DFT results

trigonal Al3Co2 (space group P-3m1)
functional: EAM (force field)
mean atomic volume: 13 Å³/atom

KNi2Se2 (space group I4/mmm), at 8 GPa
functional: DFT (PBEsol)
calculated band gap: 0.0 eV
experiment: KNi2Se2 (I4/mmm) at ambient pressure: band gap 0 eV (metallic, no gap)